| Compound | Space group | System | lab value | Method | Result |
|---|---|---|---|---|---|
| beta-silicon nitride | - | -0.5% [0001] uniaxial strain | unstrained Si3N4 (P63/m): volume = 10.40 Å³/atom (295 K, diffraction) | DFT-PBEsol | average volume per atom 10.5 Å³/atom |
| SnSi2Ge3 | No. 8 | Imm2 ordering | - | DFT-PBEsol | theoretical band gap 0.19 eV |
| Pb4AsTe2Br | No. 2 | P-1 ordering | - | DFT-PBE | hole eff. mass (directional harmonic avg.) 0.155 mₑ; relative energy E_rel (reference: C2/m ordering) 0.576 meV per atom |
| CaAl2SnO6 | R32 | - | - | DFT (r2SCAN) | average volume per atom 10.0 Å³/atom |